Calculated properties

[r²SCAN] La3Sc5O12 (space group Ia-3d): r2SCAN-BTE κ_l ∥ a at room temperature = 3.78 W/(m K), b-axis κ_l at room temperature obtained by solving the BTE with the r²SCAN functional = 3.78 W/(m K), c-axis lattice thermal conductivity at room temperature from the Boltzmann transport equation with r2SCAN = 3.78 W/(m K), thermal-conductivity-weighted median phonon mean free path at room temperature from r2SCAN BTE calculations = 79.7 nm, isotopically pure average lattice thermal conductivity at room temperature (r2SCAN, BTE) = 3.80 W/(m K), proportion of heat-carrying phonon scattering due to four-phonon interactions in an r2SCAN BTE calculation at room temperature = 4.0 %
[r²SCAN] ordered Ga0.75Al0.25N (space group Pm): r2SCAN-BTE κ_l ∥ a at room temperature = 126.52 W/(m K), b-axis κ_l at room temperature obtained by solving the BTE with the r²SCAN functional = 164.85 W/(m K), c-axis lattice thermal conductivity at room temperature from the Boltzmann transport equation with r2SCAN = 132.35 W/(m K), thermal-conductivity-weighted median phonon mean free path at room temperature from r2SCAN BTE calculations = 609.0 nm, isotopically pure average lattice thermal conductivity at room temperature (r2SCAN, BTE) = 152.23 W/(m K), proportion of heat-carrying phonon scattering due to four-phonon interactions in an r2SCAN BTE calculation at room temperature = 3.0 %
[r²SCAN] HgTaO3 (space group I4122): r2SCAN-BTE κ_l ∥ a at room temperature = 2.54 W/(m K), b-axis κ_l at room temperature obtained by solving the BTE with the r²SCAN functional = 2.54 W/(m K), c-axis lattice thermal conductivity at room temperature from the Boltzmann transport equation with r2SCAN = 2.11 W/(m K), thermal-conductivity-weighted median phonon mean free path at room temperature from r2SCAN BTE calculations = 7.2 nm, isotopically pure average lattice thermal conductivity at room temperature (r2SCAN, BTE) = 2.40 W/(m K), proportion of heat-carrying phonon scattering due to four-phonon interactions in an r2SCAN BTE calculation at room temperature = 9.7 %
[r²SCAN+rVV10] MgAl2SiP4 (space group Pmc21): r2SCAN-BTE κ_l ∥ a at room temperature = 30.03 W/(m K), b-axis κ_l at room temperature obtained by solving the BTE with the r²SCAN functional = 29.45 W/(m K), c-axis lattice thermal conductivity at room temperature from the Boltzmann transport equation with r2SCAN = 28.04 W/(m K), thermal-conductivity-weighted median phonon mean free path at room temperature from r2SCAN BTE calculations = 320.1 nm, isotopically pure average lattice thermal conductivity at room temperature (r2SCAN, BTE) = 29.75 W/(m K), proportion of heat-carrying phonon scattering due to four-phonon interactions in an r2SCAN BTE calculation at room temperature = 6.6 %
[r²SCAN+rVV10] CaSn4Te5 (space group I4/mmm): r2SCAN-BTE κ_l ∥ a at room temperature = 1.84 W/(m K), b-axis κ_l at room temperature obtained by solving the BTE with the r²SCAN functional = 1.84 W/(m K), c-axis lattice thermal conductivity at room temperature from the Boltzmann transport equation with r2SCAN = 0.82 W/(m K), thermal-conductivity-weighted median phonon mean free path at room temperature from r2SCAN BTE calculations = 3.2 nm, isotopically pure average lattice thermal conductivity at room temperature (r2SCAN, BTE) = 1.51 W/(m K), proportion of heat-carrying phonon scattering due to four-phonon interactions in an r2SCAN BTE calculation at room temperature = 28.9 %
[r²SCAN+rVV10] Cu2BeSnTe4 (space group I-4): r2SCAN-BTE κ_l ∥ a at room temperature = 9.79 W/(m K), b-axis κ_l at room temperature obtained by solving the BTE with the r²SCAN functional = 9.79 W/(m K), c-axis lattice thermal conductivity at room temperature from the Boltzmann transport equation with r2SCAN = 8.34 W/(m K), thermal-conductivity-weighted median phonon mean free path at room temperature from r2SCAN BTE calculations = 130.7 nm, isotopically pure average lattice thermal conductivity at room temperature (r2SCAN, BTE) = 9.56 W/(m K), proportion of heat-carrying phonon scattering due to four-phonon interactions in an r2SCAN BTE calculation at room temperature = 14.1 %
[r²SCAN] NbFeSb (space group F-43m): r2SCAN-BTE κ_l ∥ a at room temperature = 30.50 W/(m K), b-axis κ_l at room temperature obtained by solving the BTE with the r²SCAN functional = 30.50 W/(m K), c-axis lattice thermal conductivity at room temperature from the Boltzmann transport equation with r2SCAN = 30.50 W/(m K), thermal-conductivity-weighted median phonon mean free path at room temperature from r2SCAN BTE calculations = 53.7 nm, isotopically pure average lattice thermal conductivity at room temperature (r2SCAN, BTE) = 30.83 W/(m K), proportion of heat-carrying phonon scattering due to four-phonon interactions in an r2SCAN BTE calculation at room temperature = 3.0 %; vs experiment: thermal conductivity = 17.3 W/(m K) (polycrystal, 99% dense, 295 K, less the electrons' part, laser flash), thermal conductivity = 17 W/(m K) (polycrystal, 295 K)
[r²SCAN] Be4B6O12S (space group R3c): r2SCAN-BTE κ_l ∥ a at room temperature = 4.59 W/(m K), b-axis κ_l at room temperature obtained by solving the BTE with the r²SCAN functional = 4.59 W/(m K), c-axis lattice thermal conductivity at room temperature from the Boltzmann transport equation with r2SCAN = 5.22 W/(m K), thermal-conductivity-weighted median phonon mean free path at room temperature from r2SCAN BTE calculations = 15.8 nm, isotopically pure average lattice thermal conductivity at room temperature (r2SCAN, BTE) = 4.83 W/(m K), proportion of heat-carrying phonon scattering due to four-phonon interactions in an r2SCAN BTE calculation at room temperature = 14.2 %